| crystal | space group | system | method | remark | result | experimental value |
|---|---|---|---|---|---|---|
| ordered Sn1.5Si0.5S3 | R3 | - | rev-vdW-DF2 | doubtful | mean electron mass 0.76 m_e | - |
| RhCu5 | Cmmm | neutral Rh vacancy (V_Rh), 36-atom cell | DFT (r2SCAN) | - | density of states within about 0.4 eV of the Fermi level 0.469 states/eV per atom | - |
| PoSbBr | P3m1 | two-dimensional structure, 2 layers | rVV10 | - | cleavage energy 0.60 J/m2 | - |
| InGaAs2 | I-42m | - | r²SCAN+rVV10 | - | energy of formation -0.38 eV/atom | - |
| Sr2Ca | I4/mmm | - | DFT (r2SCAN) | - | energy of formation 0.02 eV/atom | - |
| AlBNP | Pmc21 | Ga dopant on a B site (Ga_B), 1 in 8 | hybrid DFT (HSE06) | - | calculated widest gap near the Fermi level 1.737 eV; calculated gap between filled and empty levels 1.737 eV | - |
| Mg2Rh5CoB2 | P4/mbm | neutral Mg vacancy, 40-atom cell, from the pure elements | DFT (PBEsol) | - | defect formation energy 3.17 eV | - |
| ZrSSe | P2/m | two-dimensional structure, 4 layers | vdW-DF | - | mean electron mass 0.42 m_e | - |
| GeSi2O6(010) | C2/c | 11.1 Å film | DFT (r2SCAN) | - | mean distance to the nearest neighbour 1.616 Å; distance between the film's outermost nuclei 11.07 Å; shortest distance between two atoms 1.481 Å | - |
| TaMo3S7Se | P3m1 | neutral Se vacancy (V_Se), 48-atom cell, from the pure elements | r²SCAN+rVV10 | doubtful: it includes the strain energy of another functional's geometry | defect formation energy 2.87 eV | - |
| TaWMo2 | Immm | - | HSE12s | - | density of states within about 0.2 eV of the Fermi level 0.339 states/eV per atom; mean Fermi velocity 8.544 10⁵ m/s | - |
| Mg2InPN4 | Pmn21 | - | DFT (PBEsol) | - | shear modulus (Hill average) 77.76 GPa; Young's modulus (Hill average) 199.4 GPa; Poisson's ratio (Hill average) 0.282; longitudinal speed of sound in a polycrystal 7.660 km/s; transverse speed of sound in a polycrystal 4.221 km/s; elastic Debye temperature 613.3 K | - |
| IrP2 | P21/c | - | hybrid DFT (HSE06) | - | density 9.368 g/cm³; mean distance to the nearest neighbour 2.243 Å; lattice constant a 5.732 Å; lattice constant b 5.784 Å; lattice constant c 5.840 Å; β of the conventional cell 111.5 ° | density = 9.32 g/cm³ (300 K), a = 5.74, b = 5.79, c = 5.85 Å (powder, on the paper's own axes) |
| ordered Ba2AsCl0.5I0.5 | P2/m | S dopant on a Cl site (S_Cl), 1 in 4 | AM05 | doubtful: the run may have ended in a false, metastable or unconverged electronic or spin state | net spin moment of the cell 0.000 μB; largest spin moment on one atom 0.000 μB | - |
| Pb4CdS5 | Immm | - | hybrid DFT (HSE06) | - | calculated band gap 1.06 eV | - |
| Ti2Te3(010) | C2/m | 7.5 Å film | TM | - | electron affinity 4.31 eV | - |
| AuCu2SiS4(100) | I-42m | 10.7 Å film | DFT (r2SCAN) | - | work function 6.23 eV | - |
| Au3In4Bi3(11-20) | P3m1 | 6.7 Å film | DFT (PBEsol) | - | work function 4.20 eV | - |
| MnAlSi | P4/nmm | - | MACE-MPA-0 (machine-learned potential) | without LO-TO splitting | top optical phonon 334 cm-1 | - |
| ZrS2 | - | sheet | HISS | - | ionization energy 7.58 eV | - |
| CdHg2Te3 | F222 | - | OFR2 | - | calculated band gap 0.00 eV | - |
| La2ScPt3Si4 | P-4m2 | neutral interstitial Pt (Pt_i), 30-atom cell, from the pure elements | r²SCAN+SOC | doubtful: it includes the strain energy of another functional's geometry | defect formation energy 0.92 eV | - |
| Mo2SeTe3 | P2/m | P substituting for Se, 1 in 4 | DFT (LDA) | doubtful: it includes the strain energy of another functional's geometry | substitution energy 0.99 eV | - |
| Sc2ZrGaN | P4/mmm | neutral N interstitial, 40-atom cell | DFT (r2SCAN) | - | largest shift of a host atom 0.192 Å | - |
| Zr2NbRh | P4/mmm | - | r²SCAN+SOC | - | density of states within about 0.2 eV of the Fermi level 0.968 states/eV per atom; mean Fermi velocity 3.539 10⁵ m/s | - |
| GeAsSe | C2/m | two-dimensional structure, 1 layer | r²SCAN+D3(BJ) | - | cleavage energy 0.35 J/m2 | - |
| YCo4Sn6 | I-42m | - | MS-PBEl | doubtful: it includes the strain energy of another functional's geometry | energy of formation -0.28 eV/atom | - |
| Ca5Mg4Y(101) | P4/mmm | 3.8 Å film | DFT (PBEsol) | - | density of states within about 0.2 eV of the Fermi level 1.116 states/eV per atom | - |
| Hf4CuGaC2 | P-6m2 | neutral Hf vacancy (V_Hf) (site 1 of 2), 32-atom cell | DFT (PBEsol) | - | density of states within about 0.4 eV of the Fermi level 0.583 states/eV per atom | - |
| CoCuInBi | Pmc21 | (010) surface, 5.5 Å film | BEEF-vdW | doubtful | spin polarisation near the Fermi level -33.61 % | - |
| Ca4Ir | Pm-3m | Au dopant on an Ir site (Au_Ir), 1 in 8 | DFT (r2SCAN) | - | lattice constant a 5.622 Å; mean distance from the doped site to its 6 nearest neighbours 2.911 Å; change in volume per atom 1.481 % | - |
| Sn3SSe5 | P31m | - | DFT (LDA) | - | volume 24.0 Å³/atom | - |